Simulation summary

GdNi (space group Cmcm, no. 63) by rev-vdW-DF2 (remark: in its own antiferromagnetic order) => net magnetic moment 0.00 μB per atom [expt.: saturation moment per atom = 3.7 μB (bulk magnetization)]
mercury(I) chloride (space group I4/mmm, no. 139) by r2SCAN+D4 => highest phonon at Γ with LO-TO splitting 279 cm⁻¹
iron chromite (space group Fd-3m, no. 227) by r2SCAN+U => formation energy -2.17 eV per atom [expt.: formation enthalpy = -1444.7 kJ/mol (chromite, 298 K)]
α-dysprosium by AM05 => bulk modulus 41 GPa [expt.: bulk modulus = 39 GPa]
titanite-type CaSi2O5 (space group C2/c) by revPBE => isotropic shear modulus 77.1 GPa, isotropic Young's modulus 198 GPa, isotropic Poisson's ratio 0.285, elastic constant C11 223 GPa, elastic constant C12 79.9 GPa, elastic constant C13 79.0 GPa
Cd4As2I3 (space group Pa-3, no. 205), at the r2SCAN+rVV10 geometry by r2SCANh => calculated least direct gap 2.37 eV
rutile magnesium fluoride by OFR2 => elastic constant C33 203 GPa, elastic constant C44 55.7 GPa, elastic constant C66 101 GPa [expt.: C33 = 205.3 GPa (298 K, ultrasonic pulse superposition), C44 = 56.5 GPa (single crystal), C66 = 96 GPa (single crystal)]
Pb3Bi(PO4)3 (space group Cc) by RPBE => formation energy -1.77 eV per atom
Rb4Ge(P2Se6)2 (space group Pca21, no. 29) by BEEF-vdW => calculated least direct gap 1.37 eV
C14 ScFe2 by r2SCAN+D4 => lattice constant a 4.972 Å, lattice constant c 8.108 Å [expt.: a = 4.953, c = 8.093 Å (C14 MgZn2 type, polycrystal, X-ray diffraction)]
Zr2Ga (space group I4/mcm, no. 140) by revPBE+D3 => lattice constant a 6.595 Å, lattice constant c 5.365 Å [expt.: a = 6.708, c = 5.437 Å (diffraction)]
Fe2Ge3 (space group P-4c2, no. 116) by optB86b-vdW => net magnetic moment 0.00 μB per atom